{"compound": "chromium monosilicide (001) surface", "space_group": "No. 198", "system": "4.5 Å thick film", "method": "PBEsol", "vacuum work function [eV]": 4.66, "expt.": "CrSi (P213): work function = 3.47 eV (298 K)"}
{"compound": "D019 Fe3Ga (0001) surface", "system": "4.1 Å thick film", "method": "PET-OMat-S (machine-learned potential)", "surface formation energy [J/m^2]": 1.75}
{"compound": "Pt2 S1 Se2 Te1", "system": "In_Pt defect (next to 3 Se and 3 Te) in a sheet, on 1 of 8 sublattice sites", "method": "PBE+D3(BJ)", "substitutional energy [eV]": 0.29}
{"compound": "lithium", "space_group": "No. 166", "method": "WC", "mean density of states in a window of roughly ±0.4 eV centred on EF [states/eV per atom]": 0.479, "intraband plasma frequency ωp (isotropic average) [eV]": 6.766, "ħω_p,ab [eV]": 6.771, "intraband plasma energy for polarisation parallel to the c axis [eV]": 6.755, "directionally averaged resistivity–mean free path product [10⁻¹⁶ Ω m²]": 9.378, "in-plane ρ0 × λ (⊥ c) [10⁻¹⁶ Ω m²]": 9.366, "expt.": "Li (Im-3m): plasma energy = 6.4 eV (by fitting optical data), plasma energy = 6.4 eV (Drude fit to optical data)"}
{"compound": "Os1 Sb1 Se1 (100) surface", "space_group": "No. 14", "system": "11.7 Å thick film", "method": "PBE", "E_vac − E_CBM [eV]": 4.52}
{"compound": "cinnabar mercury telluride", "system": "As_Te defect, on 1 of 12 sublattice sites", "method": "r2SCAN", "a-axis length [Å]": 4.634, "unit-cell parameter c [Å]": 10.24, "mean distance between the dopant and its 2 nearest neighbours [Å]": 2.548, "relative variation of the volume per atom [%]": -4.098}
{"compound": "trigonal Te", "space_group": "P3221", "system": "Se substituting for Te, 1 in 27", "method": "HSE06", "calculated energy gap between occupied and unoccupied states [eV]": 0.052}
{"compound": "Co3Cu2", "space_group": "Immm", "method": "PBE", "a-axis length [Å]": 2.509, "lattice parameter b [Å]": 3.567, "unit-cell parameter c [Å]": 12.66, "crystal density [g/cc]": 8.911, "average nearest-neighbour interatomic distance [Å]": 2.445, "closest atom–atom distance [Å]": 2.364}